Simulation summary

According to optB88-vdW, bulk Janus 3R-MoSSe has a volume of 20 Å³/atom.

According to r2SCAN+D3(BJ), XeC2O4F2 [C2/m] (at 0.5 GPa) has a volume of 16 Å³/atom.

At the r2SCAN+D3(BJ) level, monoclinic AsSe [C2/c] (P = 4.5 GPa) shows a volume of 23 Å³/atom. Experimentally, AsSe (P21/c) at ambient pressure has a volume of 26.63 Å³/atom (diffraction).

According to r2SCAN, monoclinic NaLa₂TlSe₃S [Pm] has a volume of 30 Å³/atom.

According to PET-OMAD-S (machine-learned potential), InBi [P-6m2] (-2% uniaxial strain along [0001]) (remark: doubtful: it relaxed to a cell whose proportions differ from the given one's by over 8%) has a volume of 28 Å³/atom. Experiment gives unstrained InBi (P4/nmm) a volume of 29.88 Å³/atom (diffraction).

At the MS1 level, orthorhombic ScPO₄ [Cmcm] shows a volume of 12 Å³/atom. Experimentally, ScPO4 (I41/amd) has a volume of 10.43 Å³/atom (diffraction).

At the r2SCAN level, ZnIn2PbAs4 [I-42m] shows a volume of 27 Å³/atom.

According to r2SCAN, orthorhombic ordered Y₂Si₀.₅Ge₀.₅Se [Cmmm] has a volume of 25 Å³/atom.

According to PBEsol, rhombohedral CdS (cadmium sulfide) [R3m] (uniaxial strain ∥ [11̄00]: +3%) has a volume of 25 Å³/atom. As measured, unstrained CdS (F-43m) has a volume of 24.81 Å³/atom (diffraction).

At the HSE06 level, rhombohedral Li₇TaO₆ (lithium tantalum oxide) [R3] (biaxially strained by -0.5% in the (101̄0) plane) shows a volume of 9 Å³/atom.

According to PBEsol, rhombohedral RuCu₅Al intermetallic [R3m] has a volume of 12 Å³/atom.

According to PBEsol, hexagonal Li₄SrCS [P6̄m2] has a volume of 17 Å³/atom.

According to r2SCAN, cubic Zr₂Ru₆C (zirconium ruthenium carbide) [Fm3̄m] has a volume of 14 Å³/atom.

At the PBEsol level, monoclinic ordered GaP₀.₆As₀.₄ [C2] (biaxially strained by -1% in the (010) plane) shows a volume of 21 Å³/atom.

According to MACE-MPA-0 (machine-learned potential), orthorhombic PtPd₂Al intermetallic [Fmmm] (uniaxial strain ∥ [100]: -1%) has a volume of 15 Å³/atom.

At the MACE-MPA-0 (machine-learned potential) level, orthorhombic Ta₂RuPt intermetallic [Cmmm] (uniaxial strain ∥ [001]: +0.8%) (remark: doubtful) shows a volume of 16 Å³/atom.

According to rVV10, monoclinic SbO₂IF₈ [P2₁/c] (P = 2 GPa) has a volume of 13 Å³/atom. When SbO2IF8 (P21/c) at ambient pressure is measured, the volume is 14.60 Å³/atom (diffraction).

At the HSE06 level, monoclinic CsAgS₃ (cesium silver sulfide) [C2/c] shows a volume of 31 Å³/atom.

According to r2SCAN+D3(BJ), triclinic PdS₂Br₆ [P1̄] has a volume of 29 Å³/atom.

According to r2SCAN, In4AlP4As [R3m] (-2% biaxial strain in the (11-20) plane) has a volume of 24 Å³/atom.

According to r2SCAN, rhombohedral ZnAl₄As₄S [R3m] has a volume of 22 Å³/atom.

According to r2SCAN+D3(BJ), Lu2CCl2 [R-3m] (-1% uniaxial strain along [1-100]) has a volume of 20 Å³/atom.

At the PBEsol level, monoclinic Hf₂Zr₂RuRh₃ intermetallic [Pm] (Amm2 site ordering, fraction of unlike pairs = 40%) shows a volume of 17 Å³/atom.

At the HISS level, Nb2NiAs [P21/m] shows a volume of 15 Å³/atom.

According to MACE-MPA-0 (machine-learned potential), triclinic Ti₂Co₃NiSiGe₃ [P1] (uniaxial strain ∥ [100]: +2%) has a volume of 14 Å³/atom.

According to rVV10, C4H8CuN2O4 [P21/c] (at 6 GPa) has a volume of 7 Å³/atom. Measurements on C4H8CuN2O4 (P21/c) at ambient pressure find a volume of 8.43 Å³/atom (298 K, diffraction).

At the LDA+U level, rhombohedral SrBi₂PbO₆ (strontium bismuth lead oxide) [R3] shows a volume of 16 Å³/atom.

At the PBEsol level, CoPtPdCu [P4mm] (spins parallel) shows a volume of 13 Å³/atom.

According to CHGNet 0.3.0 (machine-learned potential), monoclinic Ba₂FeCuO₄ (barium iron copper oxide) [C2/m] (P = 4.5 GPa) (remark: doubtful: it relaxed to a cell whose proportions differ from the given one's by over 8%) has a volume of 16 Å³/atom.

According to SCAN, hexagonal MgPbSSe [P6̄m2] has a volume of 23 Å³/atom.

According to rev-vdW-DF2, trigonal Ge₈SiC₇ [P3m1] (P = 1 GPa) has a volume of 14 Å³/atom.

At the MS0 level, rhombohedral Ga₄N₃P [R3m] shows a volume of 13 Å³/atom.